Within PBEsol, a two-dimensional (2D) nanosheet of CoBrCl is found to have a lattice constant a of 3.557 angstrom, a lattice constant b of 6.035 angstrom, a mean nearest-neighbour (NN) spacing of 2.429 angstrom, a vertical distance between the top and bottom atoms of 2.991 angstrom, a shortest Cl–X distance (X in the first shell) of 2.378 angstrom and a first-shell Cl bond distance (max.) of 2.397 angstrom.
LiAsP$_{3}$O$_{10}$H (C2) was studied in r2SCAN, where its electron band mass equals 0.85 m₀.
Within PBE, Rb$_{3}$PBr$_{6}$ (Fm-3m) is found to have a m$_{h}$* (harmonic average over directions) of 1.136 m₀.
A two-dimensional (2D) nanosheet of WSe$_{2}$ (under an in-plane biaxial strain of +0.5%) was studied in r2SCAN (remark: without LO-TO splitting), where its highest optical phonon frequency at Γ equals 306 cm⁻¹.
Ru$_{3}$Cu$_{2}$NiAl$_{6}$ (Cmmm) was studied in r2SCAN, where its formation energy per atom equals -0.64 eV/atom.
CdSc$_{2}$O$_{4}$ (Fd-3m) was studied in LDA (remark: doubtful), where its m$_{h}$* (harmonic average over directions) equals 0.866 m₀.
Within PBE0@PBE, SiCO4 (P21) (+1.6% biaxial strain in the (010) plane) is found to have a calculated lowest direct bandgap of 9.309 eV.
Measurements on Mg2Sn (Fm-3m) find a highest zone-centre phonon of 221 cm⁻¹ (antifluorite, ceramic, 300 K, Raman spectroscopy). antifluorite Mg2Sn (Fm-3m) was studied in MACE-MPA-0 (machine-learned potential) (remark: without LO-TO splitting), where its highest optical phonon frequency at Γ equals 199 cm⁻¹.
Measurements on PtSi (Pnma) find a volume of 14.95 Å³/atom (diffraction). orthorhombic PtSi (Pnma) was studied in PBEsol, where its volume equals 14.9 Å3/atom.
cubic BaTiO$_{3}$ (-2.4% axial strain in the [110] direction) was studied in SevenNet-l3i5 (machine-learned potential), where its lowest zone-center optical phonon frequency (negative if imaginary) equals -253.1 cm⁻¹.
Experimentally, In2S3 (β, tetragonal, spinel type, I41/amd) has a smallest direct gap of 2.03 eV. Within PBE0@PBE, In$_{2}$S$_{3}$ (R-3c) is found to have a calculated lowest direct bandgap of 1.959 eV.
Within PBE+D3(BJ), FeNbAs2Cl2 (P-6m2) (spins alternating (10-10) planes) is found to have a total magnetic moment per atom of 0.00 Bohr magnetons per atom.
Within PET-OMat-S (machine-learned potential), Ba$_{2}$ZrTiO$_{6}$ (Amm2) (+3% equibiaxial strain in (001), other strain components zero) is found to have a strain energy of 24.11 meV atom⁻¹ and a mean in-plane normal stress in the tension-positive convention of 8.229 GPa.
Sr5Sb3O12 (P-1) (+0.8% uniaxial strain along [010]) was studied in PBE, where its lattice constant a equals 5.877 angstrom, its lattice constant b equals 6.035 angstrom, its c lattice constant equals 8.379 angstrom, its crystal density equals 5.562 g/cc, its mean nearest-neighbour (NN) spacing equals 2.150 angstrom and its shortest Sr–X distance (X in the first shell) equals 2.385 angstrom.
Within CHGNet 0.3.0 (machine-learned potential), LaLiOS (P4/nmm) is found to have a volume of 17.5 Å3/atom.
Within GFN1-xTB (tight binding), fluorite-type CoSi$_{2}$ (Fm-3m) (uniaxial ε_[111] = +1%, ε$_{⊥}$ = 0) is found to have a lowest zone-center optical phonon frequency (negative if imaginary) of 295.3 cm⁻¹.